DFT results

We ran SevenNet-l3i5 (machine-learned potential) on cubic AlPtCoMn [#216] (ε_biax = +0.5% in the (110) plane) and found that its mean atomic volume is 13.4 A^3/atom.
We ran r2SCAN meta-GGA on tetragonal Hg2Pd5Mg [#139] and found that its bulk elastic modulus is 136 GPa.
When tetragonal Sn2TiMnY [#119] is calculated with PBEsol+SOC (remark: doubtful), the density of states within about 0.2 eV of the Fermi energy is 0.663 states/eV per atom, the max. atomic spin moment m_s is 2.661 μB and the maximum on-site orbital magnetic moment (absolute value) is 0.028 μB.
We ran HSE06+BSE on rhombohedral AlSCl [#160] (+0.8% axial strain in the [11-20] direction) and found that its lowest direct exciton binding energy is 0.540 eV, its optical gap (lowest bright exciton) is 4.522 eV, its threshold energy for strong absorption (10 per micrometer) is 4.442 eV, its reflectance R at λ = 589 nm is 12.65 % and its 589 nm refractive index is 2.104.
When trigonal ZnS [#156] (ε_biax = -2% in the (10-10) plane) is calculated with Stillinger-Weber (force field), the mean atomic volume is 19.5 A^3/atom. Experiment gives unstrained ZnS (10-layer polytype, P63mc) a volume of 19.76 Å³/atom (diffraction).
We ran HSE06 hybrid DFT on double perovskite RuLuBa2O6 and found that its magnetic moment per atom is 0.30 μB per atom.
When rhombohedral BiCuSeTe [#166] is calculated with rev-vdW-DF2, the calculated VBM–CBM gap is 0.31 eV.
We ran r2SCAN meta-GGA on Al4CO4 [Cmc21] and found that its calculated VBM–CBM gap is 4.36 eV.
When cubic Sc6Mg2O [#225] (ε_biax = -1.5% in the (110) plane) is calculated with HSE12s, the calculated VBM–CBM gap is 0.00 eV.
We ran DFT (PBEsol) on monoclinic Cu2TiIn3O6 [#12] (remark: doubtful) and found that its magnetic moment per atom is 0.04 μB per atom.
We ran DFT-LDA on Zn4S2SeTe [I-42m] and found that its calculated minimum direct band gap is 1.147 eV.
We ran DFT (PBEsol) on tetragonal PdNiPt5Si2 [#119] and found that its density of states within about 0.2 eV of the Fermi energy is 0.664 states/eV per atom.
We ran HSE06@PBE on rhombohedral LaCsS2 [#166] (ε_biax = +1.6% in the (11-20) plane) and found that its calculated minimum direct band gap is 3.606 eV.
When Al4InP2Sb3 [Imm2] (+1.5% uniaxial strain along [001]) is calculated with revPBE0, the calculated minimum direct band gap is 2.164 eV.
When monoclinic Mn2Pt3Co4 [#12] (ε_biax = -3.6% in the (001) plane) is calculated with HSE06 hybrid DFT, the calculated VBM–CBM gap is 0.00 eV.
When cubic InAuPdZr [#216] (ε_biax = -1% in the (111) plane) is calculated with HSE06 hybrid DFT, the calculated VBM–CBM gap is 0.00 eV.
We ran r2SCAN meta-GGA on monoclinic Ga2In3Sb5 [#12] and found that its heat of formation is 0.01 eV/atom.
When rhombohedral Al7Pd2Y3 [#166] is calculated with DFT-LDA, the calculated VBM–CBM gap is 0.00 eV.
We ran DFT-LDA on trigonal GaTaTiC [#164] and found that its density of states within about 0.2 eV of the Fermi energy is 0.300 states/eV per atom.
We ran WC on tetragonal ZnSnSe2 [#122] and found that its calculated VBM–CBM gap is 0.64 eV.
When orthorhombic Ag5Co [#65] is calculated with r2SCAN meta-GGA (remark: not the ground state), the density of states within about 0.2 eV of the Fermi energy is 0.289 states/eV per atom, the degree of spin polarisation around E_F is -6.65 % and the max. atomic spin moment m_s is 2.025 μB.
When tetragonal Pb4SnS3Se2 [#139] is calculated with r2SCAN meta-GGA, the mean atomic volume is 27.4 A^3/atom.
When SrPt2O6 [P-31m] is calculated with TM, the mean atomic volume is 14.1 A^3/atom.
We ran MS-B86bl on FePd3Ni4 [Immm] and found that its magnetic moment per atom is 0.93 μB per atom.